Calculated properties

Task: estimate the PBEsol result for KNaZn2P2 (P4mm).
Answer: highest zone-centre vibration of the computed cell 290.7 cm⁻¹

Task: estimate the SG4 result for BeZnS2 (P-4m2).
Answer: volume 16.5 Å³/atom

Measurements on SiC (3-layer polytype, F-43m) find a highest zone-centre phonon of 795 cm⁻¹ (Raman).
Q: What does PET-MAD-S 1.6 (machine-learned potential) give for SiC (silicon carbide) (Imm2) (remark: without LO-TO splitting)?
A: The highest zone-center phonon is 878 cm-1.

Task: estimate the PET-OMAD-S (machine-learned potential) result for LaAgCdP2 (P3m1).
Answer: bulk modulus 75 GPa

Task: estimate the HSE06 result for Si6GeC5 (P31m) (+1.5% shear strain between [1-100] and [0001]) (remark: without LO-TO splitting).
Answer: highest zone-center phonon 831 cm-1

Task: estimate the PBEsol result for PdAu4Sn (C2/m) ((010) in-plane biaxial strain of +1.5%).
Answer: density of states within about 0.2 eV of the Fermi level 0.354 states/eV per atom, energy relative to the unstrained cell 2.170 meV/atom and mean in-plane stress, positive in tension 1.205 GPa

Q: What does r2SCAN+SOC give for PtAu5 (Cmmm) (-3.6% biaxial strain in the (100) plane)?
A: The density of states within about 0.2 eV of the Fermi level is 0.267 states/eV per atom, the energy relative to the unstrained cell is 23.52 meV/atom and the mean in-plane stress, positive in tension is -7.129 GPa.

Q: What does HISS give for Mo5W (P4/mmm) (in the Ta5W lattice)?
A: The density of states within about 0.2 eV of the Fermi level is 0.404 states/eV per atom.

Task: estimate the SCAN+rVV10 result for NaBiTi2O6 (sodium bismuth titanate) (Imm2).
Answer: formation energy -2.72 eV/atom

Task: estimate the PBEsol result for YInSe3 (Pnma) (remark: doubtful).
Answer: static dielectric constant 32.6

In the lab, CdCO3 (calcite type, R-3c) at ambient pressure shows a = 4.923, c = 16.287 Å. In the lab, CdCO3 (otavite, R-3c) at ambient pressure shows a density of 4.96 g/cm³ (synthetic).
Task: estimate the r2SCAN result for otavite (cadmium carbonate) (R-3c) (under 3 GPa).
Answer: lattice constant a 4.947 Å, lattice constant c 15.94 Å, density 5.086 g/cm³, mean distance to the nearest neighbour 1.487 Å, shortest distance from Cd to its first shell of neighbours 2.282 Å and longest distance from Cd to its first shell of neighbours 2.282 Å

Task: estimate the PBEsol result for Hf2GaBi3 (P-4m2) (-4.5% biaxial strain in (001), no Poisson relaxation) (remark: without LO-TO splitting).
Answer: highest zone-center phonon 219 cm-1